| Crystal | Space group | Case | Method | Average volume per atom [Å³ per atom] | measured |
|---|---|---|---|---|---|
| BaCl | Fm-3m | - | DFT-PBE | 32.5 | - |
| Fe2ThB2 | I4/mmm | - | DFT-r2SCAN | 13.0 | - |
| NaRhAs | I4/mmm | - | DFT-r2SCAN | 18.7 | - |
| AuKF4 | I4/mcm | - | DFT-r2SCAN | 17.0 | volume 17.01 Å³/atom (diffraction) |
| RhFe3 | R-3m | - | DFT-r2SCAN | 12.7 | - |
| Al5MoBC3 | P3m1 | - | DFT-r2SCAN | 11.8 | - |
| Ru3MgLa2 | P6_3/mmc | no spin | DFT-r2SCAN | 19.8 | - |
| AuLi2K3Te3 | P6_3/mmc | - | DFT-PBE | 32.2 | - |
| MgTi3N | Pm-3m | - | DFT-r2SCAN | 14.6 | - |
| Ga2TeS2 | I4_1md | - | DFT-r2SCAN | 26.1 | - |
| Al6ZnNi2Y | P6/mmm | - | DFT-r2SCAN | 16.0 | - |
| TaOF3 | I-4 | - | DFT-r2SCAN | 13.6 | - |
| RbCrH4 | C2/m | - | r²SCAN+rVV10 | 14.9 | - |
| quadruple perovskite Mn4Cu3YbO12 | - | - | DFT-r2SCAN | 9.4 | - |
| SnNa4S4 | P-42_1c | - | DFT-r2SCAN | 23.7 | - |
| GaIrMg | Pnma | - | DFT-r2SCAN | 15.7 | - |